DFT results

formula; symmetry; case; lab value; theory; remark; result
V3Al2N; P4132, No. 213; (001) biaxial strain, ε = +2%; -; GGA-PBEsol; -; "DOS within ~0.4 eV of E_F 0.628 states/eV per atom; strain energy 11.22 meV atom⁻¹; direction-averaged in-plane stress σ_ip (positive for tension) 7.513 GPa"
NaFeBO3; C2/c, No. 15; -; -; PBE+U; -; net magnetic moment μ 0.00 μB per atom
CoAg; P-6m2, No. 187; (11-20) biaxial strain, ε = -3%; -; GGA-PBE; -; net magnetic moment μ 0.84 μB per atom
CaCdZn10; P6/mmm, No. 191; -; -; GGA-PBE; -; atomic volume 17.7 A^3/atom
CsBaI3; Pnma, No. 62; -; -; PBE0@PBE; -; computed lowest direct bandgap 5.432 eV
GaTe; -; sheet; -; GGA-PBEsol; without LO-TO splitting; ω_max(Γ) 290 cm-1
In2PSb; R3m, No. 160; (11-20) biaxial strain, ε = +1.6%; -; GGA-PBEsol; -; "lattice constant a 4.419 angstrom; unit-cell edge length c 21.92 angstrom; theoretical density 5.210 g/cm³; average distance from each atom to its closest neighbor 2.635 angstrom; smallest first-neighbour distance of phosphorus 2.567 angstrom; maximum first-shell bond length around phosphorus 2.667 angstrom"
NbSbO5; Cc; -; -; SevenNet-l3i5 (machine-learned potential); -; lowest zone-center optical phonon frequency (negative if imaginary) 108.9 cm-1
HfNb; R-3m, No. 166; -; -; PW91; doubtful: it includes the strain energy of another functional's geometry; E_f 0.22 eV per atom
SnHfSi2O8; P3m1, No. 156; same cell size and shape as SnGeSi2O8; -; GGA-PBEsol; -; "average distance from each atom to its closest neighbor 1.686 angstrom; average Hf-site bond length (4 nearest neighbors) 1.841 angstrom"
Mg2GeSiO6; R3, No. 146; -; -; SevenNet-0+D3(BJ) (machine-learned potential); without LO-TO splitting; ω_max(Γ) 743 cm-1
MgCdZn2O4; Pm, No. 6; -; -; GGA-PBE; -; E_f -1.41 eV per atom
ZnSiN2; P-6m2, No. 187; -; -; r2SCAN meta-GGA; -; "DOS within ~0.2 eV of E_F 0.256 states/eV per atom; mean Fermi speed 5.174 10⁵ m/s"
VW2NbS8; Pmm2, No. 25; (010) biaxial strain, ε = -1.6%; -; PBE+D3(BJ); -; "DOS within ~0.4 eV of E_F 0.346 states/eV per atom; spin polarization near the Fermi level -7.85 %; maximum site-projected spin moment 0.491 μB; strain energy 7.406 meV atom⁻¹; direction-averaged in-plane stress σ_ip (positive for tension) -4.368 GPa"
HfTiSi2; Cmmm; -; -; DFT-LDA; -; DOS within ~0.2 eV of E_F 0.482 states/eV per atom
VSe2; -; sheet, same cell size and shape as SnSe2; -; GGA-PBE; -; "average distance from each atom to its closest neighbor 2.594 angstrom; z_max − z_min of the atomic positions 2.652 angstrom; average V-site bond length (6 nearest neighbors) 2.594 angstrom"
NiSi2; I4/mmm, No. 139; -; NiSi2 (Fm-3m): volume 13.17 Å³/atom (diffraction); GGA-PBE; -; atomic volume 12.9 A^3/atom
NaCdC12; P6/mmm, No. 191; -; -; GGA-PBE; doubtful: it relaxed to a cell whose proportions differ from the given one's by over 8%; atomic volume 14.3 A^3/atom
ScAlN2; P4/mmm, No. 123; (110) biaxial strain, ε = +2%; -; DFT-LDA; -; computed bandgap 0.62 eV
MnNi3; P4/mmm; -; MnNi3 (Cu3Au type, Pm-3m): saturation moment per atom 1.1 μB (0 K, ordered state); GGA-PBE; not the ground state; net magnetic moment μ 0.81 μB per atom
Pd6Ge2Si; P-62c, No. 190; -; -; GGA-PBEsol; doubtful: it includes the strain energy of another functional's geometry; total energy minus that of the P-62m configuration in which 50% of pairs are unlike 35.02 meV atom⁻¹
Ru2PtNi; P3m1; -; -; GGA-PBE; -; E_f 0.03 eV per atom
YTaO4; P-4m2; -; YTaO4 (M fergusonite (monoclinic)): highest zone-centre phonon 825 cm⁻¹ (Raman-active modes only, Raman spectroscopy); SevenNet-l3i5 (machine-learned potential); without LO-TO splitting; ω_max(Γ) 653 cm-1
MnFeNi6; P4/mmm, No. 123; -; -; GGA-PBE; -; E_f -0.11 eV per atom